Q: What does PET-OMAD-S (machine-learned potential) give for Au2AgSn (No. 187)?
A: The elastic constant C11 is 85.13 GPa, the elastic constant C12 is 88.37 GPa, the elastic constant C13 is 76.20 GPa, the elastic constant C33 is 159.5 GPa and the elastic constant C44 is 29.83 GPa.

Q: What does r2SCAN give for Sn (I41/amd)?
A: The volume is 35.4 Å³/atom.
As measured, Sn (I4/mmm) has a volume of 29.51 Å³/atom (diffraction).